Computed values

Crystal	Space group	System	Method	Remark	Result	lab value
Ti3ZnN	Cmcm	interstitial S	r2SCAN meta-GGA	-	total magnetic moment of the cell with one extra S atom relative to the pristine cell 0.00 μB	-
cotunnite HfO2	-	-	G0W0@r²SCAN	-	calculated smallest vertical QP gap minus fundamental QP gap (G₀W₀ without e–h interaction) 0.00 eV	-
ordered Mg0.25Zn0.75Te	I-42m, tetragonal	-	r²SCAN+rVV10	-	elongation of the Wulff shape 1; flatness of the Wulff polyhedron 1.022; dominant facet family's share of the equilibrium crystal shape (ECS) area 64 %; ⟨γ⟩_Wulff 0.44 J/m²; 5 nm particle formation energy -0.537 eV atom⁻¹; degree of sphericity of the equilibrium crystal habit 0.91	-
Ba2TmBiO6	R-3	-	HSE06 hybrid DFT	4f levels left out	calculated smallest direct band-gap energy Eg,dir 3.66 eV; calculated band gap with SOC 3.64 eV	-
CaSiP2	I-42d, tetragonal	-	r2SCAN meta-GGA	-	calculated density 2.50 g/cm^3; atomization energy per atom 4.18 eV atom⁻¹	-
CaO2	Pa-3, cubic	(100)-oriented surface	r2SCAN meta-GGA	-	ionization potential (IP) 4.2 eV	-
Hf5Si3N	P63/mcm, hexagonal	(10-11)-oriented surface	r2SCAN meta-GGA	-	surface formation energy 2.2 J/m²	-
Ti7Se	Fm-3m	-	r2SCAN meta-GGA	-	total magnetic moment per atom 0.0 μB/atom	-
CuGeON	Pmc21, orthorhombic	substitutional Ni on the Cu site	r²SCAN, against HSE06's band edges	-	donor level below the CBM 2.11 eV; energy separation between the deepest defect level and the nearest band edge 0.44 eV; EA − EV of the dopant 1.87 eV	-
Ba2Co3O8	R-3m, rhombohedral	-	r2SCAN meta-GGA	-	total magnetic moment per atom 0.0 μB/atom	-
Al5O7(OH)	P63mc	-	r2SCAN meta-GGA	-	calculated density 3.71 g/cm^3; energy above the convex hull of competing phases 6 meV/atom; atomization energy per atom 6.14 eV atom⁻¹	density = 3720 kg/m³ (tohdite, 298 K)
wadeite-type Rb2TiSi3O9	-	-	r2SCAN meta-GGA	with most of the surface rearranged	elongation of the Wulff shape 1.492; flatness of the Wulff polyhedron 1; dominant facet family's share of the equilibrium crystal shape (ECS) area 50 %; ⟨γ⟩_Wulff 1.05 J/m²; 5 nm particle formation energy -2.852 eV atom⁻¹; degree of sphericity of the equilibrium crystal habit 0.92	-
OsGe32Si31	P-43m, cubic	-	r2SCAN meta-GGA	-	calculated density 4.12 g/cm^3; energy above the convex hull of competing phases 68 meV/atom; atomization energy per atom 4.28 eV atom⁻¹	-
24R-SiC	-	-	r2SCAN meta-GGA	-	average volume per atom 10 A^3/atom	volume = 10.37 Å³/atom (24-layer polytype, diffraction)
Sr2PbV2O8	R3m	-	r²SCAN+U	-	average volume per atom 14 A^3/atom	-
Cs2NaAsBr6	Fm-3m	-	r²SCAN+rVV10	-	average volume per atom 33 A^3/atom	-